Compound  Space group  Functional  Result  experiment
La2Zr2O7  Fd-3m  revPBE+D3  G$_{iso}$ 84.4 GPa; effective isotropic Young modulus Y 215 GPa; ν$_{iso}$ 0.275; single-crystal elastic constant C11 266 GPa; single-crystal elastic constant C12 106 GPa; single-crystal elastic constant C13 106 GPa  shear modulus 94.2 GPa (pyrochlore, ceramic, 298 K, fully dense value, ultrasonic pulse-echo), Young's modulus 238.8 GPa (pyrochlore, ceramic, 298 K, fully dense value, ultrasonic pulse-echo), Poisson's ratio 0.28
tetragonal TlInSe2  I4/mcm  GGA-PBE  G$_{iso}$ 10.8 GPa; effective isotropic Young modulus Y 27.9 GPa; ν$_{iso}$ 0.294; single-crystal elastic constant C11 33.7 GPa; single-crystal elastic constant C12 14.5 GPa; single-crystal elastic constant C13 11.3 GPa  C11 42.11 GPa (single crystal, ultrasonic pulse-echo overlap), C12 12.59 GPa (single crystal, ultrasonic pulse-echo overlap), C13 8.93 GPa (single crystal, ultrasonic pulse-echo overlap)
gallium(III) phosphide  -  r²SCANh  G$_{iso}$ 59.4 GPa; effective isotropic Young modulus Y 146 GPa; ν$_{iso}$ 0.229; single-crystal elastic constant C11 146 GPa; single-crystal elastic constant C12 61.9 GPa; single-crystal elastic constant C13 61.9 GPa  shear modulus 56.5 GPa, Young's modulus 140 GPa, Poisson's ratio 0.307 (zincblende), C11 143.9 GPa (zinc blende), C12 62.03 GPa
niobium tin carbide MAX phase  P6$_3$/mmc  AM05  G$_{iso}$ 91.2 GPa; effective isotropic Young modulus Y 234 GPa; ν$_{iso}$ 0.281; single-crystal elastic constant C11 284 GPa; single-crystal elastic constant C12 108 GPa; single-crystal elastic constant C13 136 GPa  Young's modulus 216 GPa
layered perovskite Sr2RuO4  I4/mmm  r²SCAN  G$_{iso}$ 77.5 GPa; effective isotropic Young modulus Y 198 GPa; single-crystal elastic constant C11 308 GPa; single-crystal elastic constant C12 61.6 GPa; single-crystal elastic constant C13 80.5 GPa; single-crystal elastic constant C33 255 GPa  shear modulus 66.8 GPa (a Voigt average, at room temperature, from the elastic constants, on a single crystal), C11 232 GPa (single crystal, 300 K, resonant ultrasound spectroscopy), C12 128 GPa (single crystal, 4 K, pulse-echo ultrasound), C13 71 GPa (300 K, resonant ultrasound spectroscopy), C33 257.2 GPa (tetragonal layered perovskite, single crystal, 4 K, resonant ultrasound spectroscopy)
hafnium germanate  I4$_1$/a  r²SCAN0  G$_{iso}$ 115 GPa; effective isotropic Young modulus Y 299 GPa; ν$_{iso}$ 0.305; single-crystal elastic constant C11 473 GPa; single-crystal elastic constant C12 195 GPa; single-crystal elastic constant C13 154 GPa  -
antifluorite dimagnesium plumbide  -  r²SCAN+rVV10  G$_{iso}$ 33.4 GPa; effective isotropic Young modulus Y 79.7 GPa; ν$_{iso}$ 0.193; single-crystal elastic constant C11 81.4 GPa; single-crystal elastic constant C12 24.2 GPa; single-crystal elastic constant C13 24.2 GPa  shear modulus 28.3 GPa, Young's modulus 68.2 GPa, Poisson's ratio 0.21, C11 71.7 GPa, C12 22.1 GPa
NbFeSb  F-43m  RPBE  G$_{iso}$ 77.3 GPa; effective isotropic Young modulus Y 199 GPa; ν$_{iso}$ 0.289; single-crystal elastic constant C11 296 GPa; single-crystal elastic constant C12 87.8 GPa; single-crystal elastic constant C13 87.8 GPa  -
hedenbergite (CaFeSi$_2$O$_6$)  -  optB88-vdW  G$_{iso}$ 59.6 GPa; effective isotropic Young modulus Y 154 GPa; ν$_{iso}$ 0.289; single-crystal elastic constant C11 231 GPa; single-crystal elastic constant C12 93.7 GPa; single-crystal elastic constant C13 69.9 GPa  shear modulus 61 GPa (hedenbergite, single crystal, 298 K, isotropic average)
α-Al2O3  R-3c  vdW-DF-cx  G$_{iso}$ 154 GPa; effective isotropic Young modulus Y 382 GPa; ν$_{iso}$ 0.236; single-crystal elastic constant C11 467 GPa; single-crystal elastic constant C12 154 GPa; single-crystal elastic constant C13 116 GPa  shear modulus 145 GPa (ceramic, 99.8% alumina, sintered, not fully dense, sonic method), Young's modulus 370 GPa (ceramic, 99.5% dense), Poisson's ratio 0.26 (hexagonal, ceramic), C11 496.9 GPa (α), C12 163 GPa (corundum, single crystal, adiabatic), C13 115.5 GPa (sapphire, single crystal)
chalcopyrite silver gallium diselenide  -  r²SCAN0  G$_{iso}$ 19.0 GPa; effective isotropic Young modulus Y 51.4 GPa; ν$_{iso}$ 0.356; single-crystal elastic constant C11 79.8 GPa; single-crystal elastic constant C12 50.5 GPa; single-crystal elastic constant C13 51.5 GPa  C11 80.1 GPa (inelastic neutron scattering), C12 51.6 GPa (inelastic neutron scattering), C13 52.6 GPa (inelastic neutron scattering)
CuSe$_3$Br  Pmna  r²SCAN0  G$_{iso}$ 11.9 GPa; effective isotropic Young modulus Y 30.1 GPa; ν$_{iso}$ 0.261; single-crystal elastic constant C11 70.7 GPa; single-crystal elastic constant C12 12.4 GPa; single-crystal elastic constant C13 19.1 GPa  -